Simulation summary

crystal; symmetry; system; functional; remark; volume [Å³/atom]; measured
Freon 13; No. 36; at p = 1 GPa; LDA; -; 12.0; -
CsNa2VSe4; I-42m; -; r2SCAN; -; 31.9; -
bromoform (CHBr3); P63; at 3 GPa; SevenNet-l3i5+D3(BJ) (machine-learned potential); -; 20.2; -
TiNbCo2Si4; No. 115; -; r2SCAN; -; 12.9; -
paratellurite (tellurium(IV) oxide); -; uniaxial strain ε = -2% along [001]; PBEsol; -; 14.3; unstrained TeO2 (P41212): volume = 14.70 Å³/atom (diffraction)
HfNiSi3; No. 10; (100) biaxial strain, ε = -0.8%; r2SCAN; -; 14.5; -
W2RuCo5; Amm2; -; r2SCAN; -; 11.8; -
CuBiO2; No. 194; -; LDA+U; -; 16.5; -
TaPd7; No. 139; (110) biaxial strain, ε = +1.5%; PBEsol; -; 15.1; -
Ru3Ni3Ge2Si2; No. 8; (010) biaxial strain, ε = -0.5%; r2SCAN; -; 13.7; -
cinnabar (HgS); P3221; at 1 GPa; r2SCAN+D3(BJ); -; 23.2; HgS (P3221) at ambient pressure: volume = 23.55 Å³/atom (diffraction)
Sr2AgBi; No. 221; -; PBEsol; -; 31.2; -
Kr; Fm-3m; at 4 GPa; r2SCAN+D3(BJ); -; 32.1; -
FeBiO; No. 166; -; PBEsol; doubtful: it relaxed to a cell whose proportions differ from the given one's by over 8%; 16.7; -
WCoNiCu; No. 47; -; PBEsol; -; 11.8; -
MnAu4Mg3; No. 139; (001) biaxial strain, ε = +0.75%; r2SCAN; -; 17.2; -